formula & symmetry & system & functional & remark & result & measured \\
\hline
FeNi5O6 & C2/m & -1% biaxial strain in the (001) plane & GGA-PBE & not the ground state & largest single-site spin moment (m_max) 3.575 μ_B; mean in-plane stress σ_∥ (positive = tensile) -2.187 GPa & - \\
aluminum bismuth iron oxide AlBiFe2O6 & R3 & constrained to the TiBiFe2O6 lattice & GGA-PBEsol & - & largest single-site spin moment (m_max) 3.693 μ_B & - \\
CsRb3Cr2F12 & P-4m2 & - & r²SCAN & - & largest single-site spin moment (m_max) 1.950 μ_B & - \\
hafnium titanium niobium oxide HfTiNb2O8 & I-42m & - & GGA-PBE & - & largest single-site spin moment (m_max) 1.016 μ_B & - \\
BaMn2Sb2 & I4/mmm & - & r²SCAN & - & largest single-site spin moment (m_max) 3.937 μ_B & ordered moment 3.83 μB (for Mn, at 6 K, by neutron diffraction, on a single crystal) \\
Mn2OSe & P-4m2 & - & RPBE & - & largest single-site spin moment (m_max) 3.982 μ_B & - \\
titanium vanadium oxide TiVO4 & Pmn21 & shear strain of +4.5% between the [001] and [100] directions & PBE+U & - & largest single-site spin moment (m_max) 1.001 μ_B & - \\
rubidium potassium iron fluoride Rb2KFeF6 & Fm-3m & constrained to the Rb2KScF6 lattice & WC & - & largest single-site spin moment (m_max) 4.135 μ_B & - \\
calcium magnesium manganese oxide Ca2MgMn2O7 & I4/mmm & - & PBE+U & - & largest single-site spin moment (m_max) 2.910 μ_B & - \\
chromium(III) vanadate & I41md & - & GGA-PBE & - & largest single-site spin moment (m_max) 2.453 μ_B & CrVO4 (CrVO4 type, Cmcm): ordered moment 2.1 μB (for Cr, neutron diffraction) \\
cesium potassium cobalt fluoride Cs2KCo3F9 & P63/mmc & - & r²SCAN & - & largest single-site spin moment (m_max) 2.800 μ_B & - \\
potassium nickel vanadium fluoride K2NiVF7 & Imma & - & r²SCAN & - & largest single-site spin moment (m_max) 1.870 μ_B & - \\